First-principles data

With r2SCAN meta-GGA, we obtain for T′-phase neodymium copper oxide (remark: without LO-TO splitting) a highest optical phonon frequency at Γ of 513 cm^-1. Experiment gives it a highest zone-centre phonon of 511 cm⁻¹ (tetragonal T' structure, single crystal, infrared reflectivity).

Calculations on BaAgCuS2 (No. 67) with r2SCAN meta-GGA (remark: without LO-TO splitting) yield a highest optical phonon frequency at Γ of 379 cm^-1.

Calculations on Mg6HfS8 (No. 225) with r2SCAN meta-GGA (remark: without LO-TO splitting) yield a highest optical phonon frequency at Γ of 362 cm^-1.

With r2SCAN meta-GGA, we obtain for Na6CoSe4 (No. 186) (remark: without LO-TO splitting) a highest optical phonon frequency at Γ of 233 cm^-1.

With r2SCAN+rVV10, we obtain for CsPaOS2 (P21/m) (remark: without LO-TO splitting) a highest optical phonon frequency at Γ of 789 cm^-1.

With r2SCAN meta-GGA, we obtain for Sr2Ta2O7 (strontium pyrotantalate) (No. 36) (remark: without LO-TO splitting) a highest optical phonon frequency at Γ of 877 cm^-1.

Calculations on Sr2MgP2 (No. 36) with r2SCAN+rVV10 (remark: without LO-TO splitting) yield a highest optical phonon frequency at Γ of 330 cm^-1.

Calculations on MgMoO4 (magnesium molybdate) (No. 141) with r2SCAN meta-GGA (remark: has imaginary modes; without LO-TO splitting) yield a highest optical phonon frequency at Γ of 964 cm^-1.

Calculations on ErAu2In (No. 225) with r2SCAN meta-GGA (remark: without LO-TO splitting) yield a highest optical phonon frequency at Γ of 118 cm^-1.

Calculations on β-V3S with r2SCAN meta-GGA (remark: without LO-TO splitting) yield a highest optical phonon frequency at Γ of 459 cm^-1.

Calculations on Cs2Sn2O3 (Pnma) with r2SCAN+rVV10 (remark: without LO-TO splitting) yield a highest optical phonon frequency at Γ of 648 cm^-1.

With r2SCAN+rVV10, we obtain for GeAsSe (No. 12) (remark: without LO-TO splitting) a highest optical phonon frequency at Γ of 313 cm^-1.

Calculations on Sb2TeS2 (No. 160) with r2SCAN+rVV10 (remark: without LO-TO splitting) yield a highest optical phonon frequency at Γ of 251 cm^-1.

With PBEsol+U, we obtain for rhombohedral lanthanum cobalt manganese oxide (remark: without LO-TO splitting) a highest optical phonon frequency at Γ of 582 cm^-1. In experiments on La2CoMnO6 (P21/c), the highest zone-centre phonon is 646 cm⁻¹ (polycrystal, 300 K, Raman).

Calculations on BaAl4O7 (No. 15) with r2SCAN meta-GGA (remark: without LO-TO splitting) yield a highest optical phonon frequency at Γ of 979 cm^-1.

Calculations on YNiP (No. 194) with r2SCAN meta-GGA (remark: without LO-TO splitting) yield a highest optical phonon frequency at Γ of 353 cm^-1.

With r2SCAN meta-GGA, we obtain for Sr2Pd2Al (No. 43) (remark: without LO-TO splitting) a highest optical phonon frequency at Γ of 309 cm^-1.

With r2SCAN+rVV10, we obtain for MgHg3Se4 (No. 215) (remark: without LO-TO splitting) a highest optical phonon frequency at Γ of 279 cm^-1.

With r2SCAN meta-GGA, we obtain for AgReO4 (silver(I) perrhenate) (No. 88) (remark: without LO-TO splitting) a highest optical phonon frequency at Γ of 958 cm^-1. Experiment gives it a highest zone-centre phonon of 943 cm⁻¹ (powder, Raman).

With r2SCAN meta-GGA, we obtain for ScSnF5 (No. 15) (remark: has imaginary modes; without LO-TO splitting) a highest optical phonon frequency at Γ of 569 cm^-1.

With r2SCAN+U, we obtain for BaLaFeO4 (No. 107) (remark: has imaginary modes; without LO-TO splitting) a highest optical phonon frequency at Γ of 564 cm^-1.

Calculations on Ag2PbGeS4 (No. 40) with r2SCAN meta-GGA (remark: without LO-TO splitting) yield a highest optical phonon frequency at Γ of 385 cm^-1.

With r2SCAN meta-GGA, we obtain for NaBC4O8 (sodium bis(oxalate)borate) (No. 63) (remark: without LO-TO splitting) a highest optical phonon frequency at Γ of 1838 cm^-1.

With r2SCAN meta-GGA, we obtain for Rb2LiAsO4 (Cmc21) (remark: without LO-TO splitting) a highest optical phonon frequency at Γ of 862 cm^-1.